| crystal | symmetry | system | functional | remark | result | experimental value |
|---|---|---|---|---|---|---|
| YPd5Ge | P4/mmm | - | PET-OMAD-S (machine-learned potential) | - | elastic constant C44 57.99 GPa; Poisson's ratio (Hill average) 0.326; longitudinal speed of sound in a polycrystal 4.694 km/s; transverse speed of sound in a polycrystal 2.384 km/s; elastic Debye temperature 313.0 K | - |
| TiTaNb6 | Amm2 | - | HSE | - | computed band gap 0.00 eV | - |
| KMgPCl6 | P312 | (10-10) biaxial strain, ε = +3.6% | r2SCAN+D4 | - | computed smallest direct gap 3.520 eV | - |
| BeZn4SSe4 | R3m | - | MACE-MPA-0 (machine-learned potential) | - | lowest optical phonon at the zone centre (negative if imaginary) 40.85 cm⁻¹ | - |
| LaCoP | I4_1md | in the LaRhP lattice | GGA-PBEsol | - | magnetic moment 0.08 μB/atom | - |
| RbTcF6 | Fm-3m | - | RPA@r2SCAN | - | formation energy -2.32 eV/atom | - |
| MgSn4Se5 | C2/m | - | PBE0 | - | computed smallest direct gap 1.002 eV | - |
| Ta2GaC | R-3m | - | PET-MAD-S 1.6 (machine-learned potential) | - | bulk modulus 170 GPa | - |
| RbIF2 | P63/mmc | on the lattice of CsIF2 | HSE | without LO-TO splitting | highest zone-center phonon 461 cm-1 | - |
| CuF3 | P6_322 | - | PBEsol+D3(BJ) | - | volume 10.5 Å³/atom | - |
| Fe4TiSi3 | P4/mmm | - | PBEsol+DMFT | - | largest lasting moment of a d shell in the paramagnet 0.045 μB; largest instantaneous moment of a d shell 1.585 μB; mass enhancement of the quasiparticles 1.304 | - |
| BaSrAg2S2Se | Cm | at p = 3 GPa | WC | - | computed smallest direct gap 1.024 eV | - |
| Sc2S2Te | P-3m1 | - | optB88-vdW | - | volume 22.9 Å³/atom | - |
| Cs2TiBr5I | I4mm | - | GGA-PBEsol | - | elastic constant C13 8.26 GPa; elastic constant C33 15.79 GPa; elastic constant C44 7.70 GPa; Poisson's ratio (Hill average) 0.271; longitudinal speed of sound in a polycrystal 2.066 km/s; transverse speed of sound in a polycrystal 1.159 km/s | - |
| D019 Ni3Sn | - | - | r2SCAN+SOC | - | volume 12.5 Å³/atom | volume = 12.89 Å³/atom (diffraction) |
| NaBe4As3 | R-3m | - | MS1 | - | electron effective mass 0.32 m_e | - |
| InSbO3 | R3m | at p = 3 GPa | r²SCAN | - | change in volume -3.548 % | - |
| ordered Si0.5Ge0.25Sn0.25 | R3m | (0001) biaxial strain, ε = +2.4% | HSE12s | - | computed smallest direct gap 0.250 eV | - |
| ordered AlTe0.75S0.25 | Cm | - | PET-MAD-S 1.6+D3(BJ) (machine-learned potential) | - | bulk modulus 26 GPa | - |
| CaZnCN | P4/nmm | - | GGA-PBEsol | - | computed band gap 0.00 eV | - |
| AlB4N5 | I-4 | - | BEEF-vdW | - | elastic constant C13 180.6 GPa; elastic constant C33 602.4 GPa; elastic constant C44 320.5 GPa; Poisson's ratio (Hill average) 0.171; Vickers hardness (empirical estimate) 40.22 GPa; longitudinal speed of sound in a polycrystal 13.99 km/s | - |
| GaAl2BSb4 | Pmm2 | - | PET-OMat-S (machine-learned potential) | - | elastic Debye temperature 285.2 K | - |
| Sc2RuPt | P4/mmm | - | GGA-PBEsol | - | elastic constant C33 269.1 GPa; elastic constant C44 63.86 GPa; Poisson's ratio (Hill average) 0.307; longitudinal speed of sound in a polycrystal 5.101 km/s; transverse speed of sound in a polycrystal 2.689 km/s; elastic Debye temperature 351.9 K | - |
| Hf2C | R-3m | - | PET-OMAD-S (machine-learned potential) | - | shear modulus (Hill average) 67.51 GPa; Young's modulus (Hill average) 172.1 GPa; elastic constant C11 267.1 GPa; elastic constant C12 72.63 GPa; elastic constant C13 49.95 GPa; elastic constant C33 266.1 GPa | - |
| Sc2SbTe | R-3m | in the Sc2SbSe lattice | r²SCAN | without LO-TO splitting | highest zone-center phonon 261 cm-1 | - |
| Ti2CoIn | F-43m | - | TASK | doubtful | density of states within about 0.2 eV of the Fermi level 0.629 states/eV per atom; mean Fermi velocity 2.034 10⁵ m/s; spin polarisation near the Fermi level 90.14 %; largest spin moment on one atom 1.650 μB | - |
| TiVGe | I4/mmm | uniaxial [100] strain of +0.5% | r²SCAN | - | lowest optical phonon at the zone centre (negative if imaginary) 133.8 cm⁻¹ | - |
| ordered GaP0.6As0.4 | Cm | at p = 2 GPa | HSE | - | computed band gap 2.04 eV | GaP0.6As0.4 (alloy, F-43m) at ambient pressure: band gap = 2.1 eV (300 K) |
| GaAl3N3P | Amm2 | - | PET-OMat-S (machine-learned potential) | - | elastic Debye temperature 655.3 K | - |
| Nb2Ni4Al3Ge3 | I4/mmm | - | MACE-MPA-0 (machine-learned potential) | - | lowest optical phonon at the zone centre (negative if imaginary) 60.42 cm⁻¹ | - |
| cuprite (Cu2O) | - | uniaxial [111] strain of +2.25% | GGA-PBEsol | - | volume 12.5 Å³/atom | unstrained Cu2O (Pn-3m): volume = 12.96 Å³/atom (diffraction) |
| ordered Mg0.5Hg0.5S | P3m1 | +2.25% [1-100] uniaxial strain, lateral dimensions fixed | HSE | - | lowest optical phonon at the zone centre (negative if imaginary) 26.60 cm⁻¹ | - |